Computed values

- zirconium niobium tin antimonide Zr3Nb3SnSb (#146), +3.38% shear strain between [1-100] and [0001]: r2SCAN average DOS within approximately ±0.2 eV of the Fermi level 1.190 states/eV per atom
- indium gallium phosphide InGa3P4 (#8), +3.6% biaxial strain in the (100) plane: HSE06@PBE computed Eg 1.31 eV
- iron hafnium silicide Fe2HfSi2 (#57): PBE average DOS within approximately ±0.4 eV of the Fermi level 0.633 states/eV per atom, spin polarization around the Fermi energy -5.62 %, largest on-site spin moment 1.195 μ_B
- Hf-Mo-Ni compound HfMoNi (#74), -1% biaxial strain in the (001) plane: PBEsol computed Eg 0.00 eV
- rubidium potassium manganese oxide Rb2K2Mn3O5 (#2): PBE+U heat of formation -1.68 eV/atom
- W2MoReS8 (P3m1), +1.2% uniaxial strain along [11-20]: PBE+D3(BJ) cell volume per atom 17.3 A^3/atom
- tungsten zirconium sulfide WZrS4 (#1): HSEsol (remark: doubtful: it includes the strain energy of another functional's geometry) total-energy difference E − E(ordered I-4) -83.09 meV atom⁻¹
- Zn5S4Se (#160), -1.5% uniaxial strain along [11-20]: PET-OMAD-S (machine-learned potential) strain energy 1.267 meV atom⁻¹, σ (uniaxial, tension positive) -1.373 GPa
- Cu-Sn compound CuSn4 (#68), -3% uniaxial strain along [010]: PBE+SOC (remark: doubtful) average DOS within approximately ±0.2 eV of the Fermi level 0.467 states/eV per atom
- GdGaO3 (gadolinium orthogallate) (#161): PBEsol crystallographic density Dx 8.120 g cm⁻³, mean NN distance 2.013 Å, a-axis lattice constant 5.447 Å, cell length c 13.13 Å, ⟨d⟩ from the Gd site to its 6 NNs 2.380 Å
- tungsten molybdenum nitride WMo3N4 (#10), -0.5% uniaxial strain along [010]: PBEsol cell volume per atom 9.8 A^3/atom
- lithium bismuth arsenide Li6BiAs (#123): PBE heat of formation -0.60 eV/atom
- iridium silicide Ir3Si (#221): PBEsol average DOS within approximately ±0.2 eV of the Fermi level 0.950 states/eV per atom, average electron speed at the Fermi level 2.923 10⁵ m/s
- tin molybdenum sulfide SnMoS4 (#8), -4.5% biaxial strain in the (100) plane: PBE+D3(BJ) a-axis lattice constant 11.99 Å, cell parameter along the b axis 3.203 Å, cell length c 5.960 Å, crystallographic density Dx 5.056 g cm⁻³, mean NN distance 2.430 Å, minimum first-shell distance around S 2.396 Å
- Ge3Si (#115): PET-MAD-S 1.6 (machine-learned potential) elastic constant C44 51.74 GPa, Poisson's ratio νH in the Hill approximation 0.252, hardness (Vickers, empirical estimate) 6.342 GPa, isotropic aggregate VP 5.238 km s⁻¹, vt (polycrystal) 3.017 km s⁻¹, Debye temperature ΘD from the average sound velocity 355.2 K
- copper niobium oxide CuNbO3 (#9): MACE-MPA-0+D3(BJ) (machine-learned potential) K0 165 GPa
- BaSrZr2S6 (P-6m2), at 2 GPa: revPBE cell volume per atom 25.0 A^3/atom
- Mg2PCl (R3m): PBE (remark: doubtful: the gap is so narrow that the bands may be inverted) mh* (harmonic average over directions) 0.345 m_e
- calcium iron zirconium oxide CaFe2ZrO6 (#155): PBEsol crystallographic density Dx 5.506 g cm⁻³, mean NN distance 1.965 Å, a-axis lattice constant 5.329 Å, cell length c 12.47 Å, ⟨d⟩ from the Fe site to its 6 NNs 1.930 Å
- HfZr2TiO8 (Cmm2): GW (G0W0 from PBEsol) computed smallest valence-to-conduction band gap at the same k-point 4.344 eV
- MgTiO3 (magnesium titanium trioxide) (#15): PBE (remark: without LO-TO splitting) highest Γ-point phonon frequency 851 1/cm; vs expt.: MgTiO3 (R-3): highest zone-centre phonon = 714 cm⁻¹ (powder, 293 K, Raman spectroscopy)
- Mg7PbSe6Te2 (Amm2): PET-MAD-S 1.6 (machine-learned potential) cell volume per atom 29.5 A^3/atom
- magnesium zinc oxide Mg2ZnO3 (#164), +0.8% uniaxial strain along [0001]: r²SCAN+D4 computed smallest valence-to-conduction band gap at the same k-point 3.981 eV
- ZrSi3C2Ge2 (Pmm2): PBEsol crystallographic density Dx 4.495 g cm⁻³, mean NN distance 2.050 Å, a-axis lattice constant 3.114 Å, cell parameter along the b axis 3.474 Å, cell length c 11.78 Å, ⟨d⟩ from the Zr site to its 2 NNs 2.174 Å